Computed values

Crystal & Space group & System & Theory & Volume [Å³ per atom] & experimental value \\
\hline
FeAl2O4 & Fd-3m & -1% uniaxial strain along [110] & MACE-MPA-0 (machine-learned potential) & 10.0 & unstrained FeAl2O4 (Fd-3m): volume = 9.69 Å³/atom (diffraction) \\
BaBiBrO$_{2}$ & I4mm & +1% strain applied along the [110] axis & PBEsol & 22.4 & - \\